Calculated properties

1:2 ordered perovskite barium magnesium tantalate | r2SCAN+rVV10 | formation enthalpy -3.38 eV/atom
full-Heusler Ni2TiSn | AM05 | unit-cell edge length a 6.033 Å [observed: a = 6.09 Å (L2_1)]
TlAgTe2 in I-4m2, #119 | LDA | unit-cell edge length a 3.349 Å | length of lattice vector c 19.142 Å [observed: a = 3.92, c = 15.22 Å (298 K)]
Tl2CeP2S7 in P21/c, #14 | vdW-DF3-opt2 | calculated Eg (direct) 0.20 eV
bismuth tungstate (Bi2WO6) in Pca21, #29, on the r2SCAN structure | LC-ωPBE | calculated Eg (direct) 8.47 eV
MnP-type PdGe in Pnma | PBE | unit-cell edge length a 5.867 Å | b 3.565 Å | length of lattice vector c 6.350 Å [observed: a = 5.782, b = 3.481, c = 6.259 Å (diffraction, on the paper's own axes)]
VAu2 in Cmcm | PBE+D3 | spin magnetic moment of V 1.78 μB
Na2ZnGe2Se6 in I4/mcm | vdW-DF2 | unit-cell edge length a 8.085 Å | length of lattice vector c 19.693 Å [observed: a = 7.757, c = 18.734 Å (293 K, diffraction)]